1. wurtzite MgSe: PET-OMat-S (machine-learned potential) mean phonon thermal conductivity κph at a temperature of 300 K 18.55 W/(m K), in-plane (⊥ c) lattice thermal conductivity at 300 K 18.02 W/(m K), c-axis phonon thermal conductivity κph at T = 300 K 19.61 W/(m K), κl,avg (300 K, no isotope scattering) 19.96 W/(m K)
2. LaTeF (space group #166): r²SCAN mean phonon thermal conductivity κph at a temperature of 300 K 2.452 W/(m K), in-plane (⊥ c) lattice thermal conductivity at 300 K 2.677 W/(m K), c-axis phonon thermal conductivity κph at T = 300 K 2.002 W/(m K), κl,avg (300 K, no isotope scattering) 2.463 W/(m K)
3. Mg2ZnO3 (space group #71), +1.2% [010]/[100] shear strain: r²SCAN mean phonon thermal conductivity κph at a temperature of 300 K 18.52 W/(m K), κl,avg (300 K, no isotope scattering) 19.02 W/(m K)
4. InGaN2 (space group #156): PET-OMAD-S (machine-learned potential) mean phonon thermal conductivity κph at a temperature of 300 K 72.53 W/(m K), in-plane (⊥ c) lattice thermal conductivity at 300 K 76.30 W/(m K), c-axis phonon thermal conductivity κph at T = 300 K 64.98 W/(m K), κl,avg (300 K, no isotope scattering) 75.68 W/(m K)
5. MgZn3S4 (space group #25): PET-OMat-S (machine-learned potential) mean phonon thermal conductivity κph at a temperature of 300 K 13.99 W/(m K), κl,avg (300 K, no isotope scattering) 14.43 W/(m K)
6. NbVFe2Sb2 (space group P-4m2): r²SCAN mean phonon thermal conductivity κph at a temperature of 300 K 19.28 W/(m K), in-plane (⊥ c) lattice thermal conductivity at 300 K 20.31 W/(m K), c-axis phonon thermal conductivity κph at T = 300 K 17.23 W/(m K), κl,avg (300 K, no isotope scattering) 19.42 W/(m K)
7. SrCa3F8 (space group Pm-3m): PBEsol mean phonon thermal conductivity κph at a temperature of 300 K 4.498 W/(m K), κl,avg (300 K, no isotope scattering) 4.507 W/(m K)
8. ScGaAl2N4 (space group P4mm), at 6 GPa: PET-MAD-S 1.6 (machine-learned potential) mean phonon thermal conductivity κph at a temperature of 300 K 10.58 W/(m K), in-plane (⊥ c) lattice thermal conductivity at 300 K 10.97 W/(m K), c-axis phonon thermal conductivity κph at T = 300 K 9.789 W/(m K), κl,avg (300 K, no isotope scattering) 10.61 W/(m K)
9. perovskite KZnF3 (space group #221): r²SCAN mean phonon thermal conductivity κph at a temperature of 300 K 3.317 W/(m K), κl,avg (300 K, no isotope scattering) 3.328 W/(m K) [lab value: thermal conductivity = 5.5 W/(m K) (295 K)]
10. LiNbIrGa (space group #216): r²SCAN mean phonon thermal conductivity κph at a temperature of 300 K 20.17 W/(m K), κl,avg (300 K, no isotope scattering) 20.81 W/(m K)
11. MgMoN2 (space group P63/mmc), +2% uniaxial strain along [0001]: PET-OMat-S (machine-learned potential) mean phonon thermal conductivity κph at a temperature of 300 K 45.98 W/(m K), in-plane (⊥ c) lattice thermal conductivity at 300 K 58.09 W/(m K), c-axis phonon thermal conductivity κph at T = 300 K 21.76 W/(m K), κl,avg (300 K, no isotope scattering) 54.52 W/(m K)
12. PbGe6Si (space group #156): r²SCAN (remark: doubtful; metallic, and in good metals electrons carry most of the heat; the lattice part leaves out scattering by electrons, so may be too high) mean phonon thermal conductivity κph at a temperature of 300 K 14.11 W/(m K), in-plane (⊥ c) lattice thermal conductivity at 300 K 17.88 W/(m K), c-axis phonon thermal conductivity κph at T = 300 K 6.593 W/(m K), κl,avg (300 K, no isotope scattering) 15.54 W/(m K)
13. In2AlSb3 (space group Imm2): PET-OMAD-S (machine-learned potential) mean phonon thermal conductivity κph at a temperature of 300 K 10.44 W/(m K), κl,avg (300 K, no isotope scattering) 10.49 W/(m K)
14. ZnHg3Te4 (space group #215): r²SCAN (remark: doubtful) mean phonon thermal conductivity κph at a temperature of 300 K 1.006 W/(m K), κl,avg (300 K, no isotope scattering) 1.008 W/(m K)
15. SrAl2Te4 (space group I422): PET-OMAD-S (machine-learned potential) mean phonon thermal conductivity κph at a temperature of 300 K 1.396 W/(m K), in-plane (⊥ c) lattice thermal conductivity at 300 K 0.908 W/(m K), c-axis phonon thermal conductivity κph at T = 300 K 2.370 W/(m K), κl,avg (300 K, no isotope scattering) 1.407 W/(m K)
16. Ag2InGaS4 (space group #121): PET-OMat-S (machine-learned potential) mean phonon thermal conductivity κph at a temperature of 300 K 1.541 W/(m K), in-plane (⊥ c) lattice thermal conductivity at 300 K 1.675 W/(m K), c-axis phonon thermal conductivity κph at T = 300 K 1.272 W/(m K), κl,avg (300 K, no isotope scattering) 1.548 W/(m K)
17. In3GaP4 (space group #215): r²SCAN mean phonon thermal conductivity κph at a temperature of 300 K 53.18 W/(m K)
18. Sc2InN3 (space group #164): PET-OMat-S (machine-learned potential) mean phonon thermal conductivity κph at a temperature of 300 K 9.924 W/(m K), in-plane (⊥ c) lattice thermal conductivity at 300 K 11.16 W/(m K), c-axis phonon thermal conductivity κph at T = 300 K 7.444 W/(m K), κl,avg (300 K, no isotope scattering) 9.931 W/(m K)
19. α-GeTe (space group #160), external pressure of 1.5 GPa: PET-MAD-S 1.6 (machine-learned potential) mean phonon thermal conductivity κph at a temperature of 300 K 5.738 W/(m K), in-plane (⊥ c) lattice thermal conductivity at 300 K 6.324 W/(m K), c-axis phonon thermal conductivity κph at T = 300 K 4.566 W/(m K), κl,avg (300 K, no isotope scattering) 5.973 W/(m K) [lab value: GeTe (R3m) at ambient pressure: thermal conductivity = 7 W/(m K) (300 K), thermal conductivity = 3 W/(m K) (300 K, lattice part); GeTe (rhombohedral, R3m): thermal conductivity = 8 W/(m K) (300 K, total, p-type with high carrier concentration)]
20. Al3P2As (space group P3m1), at 3 GPa: PET-OMat-S (machine-learned potential) mean phonon thermal conductivity κph at a temperature of 300 K 46.67 W/(m K), in-plane (⊥ c) lattice thermal conductivity at 300 K 53.24 W/(m K), c-axis phonon thermal conductivity κph at T = 300 K 33.53 W/(m K), κl,avg (300 K, no isotope scattering) 46.67 W/(m K)
21. Au2O3 (space group #43): PET-OMAD-S (machine-learned potential) mean phonon thermal conductivity κph at a temperature of 300 K 32.67 W/(m K), κl,avg (300 K, no isotope scattering) 32.69 W/(m K)
22. Rb2Na2HgP2 (space group #166): r²SCAN mean phonon thermal conductivity κph at a temperature of 300 K 0.704 W/(m K), in-plane (⊥ c) lattice thermal conductivity at 300 K 0.674 W/(m K), c-axis phonon thermal conductivity κph at T = 300 K 0.766 W/(m K), κl,avg (300 K, no isotope scattering) 0.705 W/(m K)
23. BeO (space group P42/mnm), +1.2% biaxial strain in the (100) plane: PET-OMat-S+D3(BJ) (machine-learned potential) mean phonon thermal conductivity κph at a temperature of 300 K 197.0 W/(m K), in-plane (⊥ c) lattice thermal conductivity at 300 K 155.5 W/(m K), c-axis phonon thermal conductivity κph at T = 300 K 280.0 W/(m K), κl,avg (300 K, no isotope scattering) 198.8 W/(m K) [lab value: unstrained BeO (P63mc): thermal conductivity = 2.1 W/(cm K), or 210 W/(m K) (density 2.8 g/cm3); unstrained BeO (bromellite, P63mc): thermal conductivity = 370 W/(m K) (in the basal plane); unstrained BeO (wurtzite, P63mc): thermal conductivity = 250 W/(m K) (ceramic)]
24. BaSr3O4 (space group #221): PET-MAD-S 1.6 (machine-learned potential) mean phonon thermal conductivity κph at a temperature of 300 K 4.093 W/(m K), κl,avg (300 K, no isotope scattering) 4.099 W/(m K)